{"formula": "Sc3Rh2Pt", "sg": "P4/mmm", "case": "(101) surface, 9.1 Å film", "xc": "r2SCAN", "density of states within about 0.2 eV of the Fermi level [states/eV per atom]": 0.441}
{"formula": "Ti3VC2", "sg": "P63/mmc", "case": "neutral V-on-Ti antisite (6-fold site), 48-atom cell, from the pure elements", "xc": "MACE-MPA-0 (machine-learned potential)", "remark": "doubtful: the cells may differ in a second way, such as a distortion that only some of them made, so their differences needn't come from the stated change", "defect formation energy [eV]": 0.38}
{"formula": "monoclinic C3 Nb2 Y2(110) surface", "sg": "C2/m, monoclinic", "case": "9.7-Å-thick slab", "xc": "r2SCAN+D3(BJ)", "density of states within about 0.2 eV of the Fermi level [states/eV per atom]": 0.459}
{"formula": "tetragonal Ag2 Cd1 S4 Si1(100) surface", "sg": "I4̄2m, tetragonal", "case": "5.5-Å-thick slab", "xc": "SCAN+rVV10", "remark": "doubtful: it includes the strain energy of another functional's geometry", "surface energy [J/m²]": 0.71}
{"formula": "hexagonal Ba5 Ga5 Sn1", "sg": "P6̄m2, hexagonal", "case": "Al-for-Sn substitution (Al_Sn), substituted fraction x = 1/4", "xc": "optPBE-vdW", "density of states within about 0.4 eV of the Fermi level [states/eV per atom]": 0.500}
{"formula": "orthorhombic Cd1 Hg2 Se2 Te1", "sg": "Cmc2₁, orthorhombic", "xc": "PBEsol", "volume [Å³ per atom]": 30.5}
{"formula": "orthorhombic Co3 Cu3 Ti2", "sg": "Fmmm, orthorhombic", "xc": "PBEsol+DMFT", "computed band gap [eV]": 0.00}
{"formula": "orthorhombic Al1 Ir1 Mo1", "sg": "Imma, orthorhombic", "xc": "PET-OMat-S (machine-learned potential)", "shear modulus (Hill average) [GPa]": 94.36, "Young's modulus (Hill average) [GPa]": 247.3, "Poisson's ratio (Hill average)": 0.311, "longitudinal speed of sound in a polycrystal [km/s]": 5.412, "transverse speed of sound in a polycrystal [km/s]": 2.837, "elastic Debye temperature [K]": 384.1}
{"formula": "orthorhombic NiSi (nickel monosilicide)", "sg": "Pmmn, orthorhombic", "case": "(010) face, 9.8-Å-thick slab", "xc": "r2SCAN+rVV10", "computed band gap [eV]": 0.00, "measured": "bulk NiSi (Pnma): band gap = 0 eV (a metal, no gap)"}
{"formula": "tetragonal Au4 Ga3 La1", "sg": "P4/mmm, tetragonal", "case": "neutral antisite Au on the Ga sublattice (Au_Ga) (8-fold site), 32 atoms per supercell, pure elements as reference", "xc": "r2SCAN", "defect formation energy [eV]": 0.72}
{"formula": "atokite (Pd₃Sn)", "case": "Sb-for-Pd substitution (Sb_Pd), substituted fraction x = 1/24", "xc": "r2SCAN", "lattice constant a [Å]": 4.028, "mean distance from the doped site to its 12 nearest neighbours [Å]": 2.884, "change in volume per atom [%]": 1.874}
{"formula": "tetragonal Ga2 Se1 Si1", "sg": "I4̄2d, tetragonal", "xc": "r2SCAN+D3(BJ)", "computed band gap [eV]": 1.42}
{"formula": "hexagonal Bi2 Ge3 O9", "sg": "P6₃/m, hexagonal", "xc": "MACE-MPA-0 (machine-learned potential)", "energy of formation [eV per atom]": -1.70}
{"formula": "Cu3AsSe4", "sg": "Pmm2", "xc": "PBEsol", "volume [Å³ per atom]": 21.2}
{"formula": "monoclinic Fe4 Mn3(110) surface", "sg": "C2/m, monoclinic", "case": "3.8-Å-thick slab", "xc": "PBEsol", "remark": "doubtful", "work function [eV]": 4.90}
{"formula": "BaCu2O2", "sg": "I41/amd", "case": "As substituting for O, 1 in 12", "xc": "r2SCAN", "lattice constant c [Å]": 10.34, "mean distance from the doped site to its 2 nearest neighbours [Å]": 2.264, "change in volume per atom [%]": 3.767}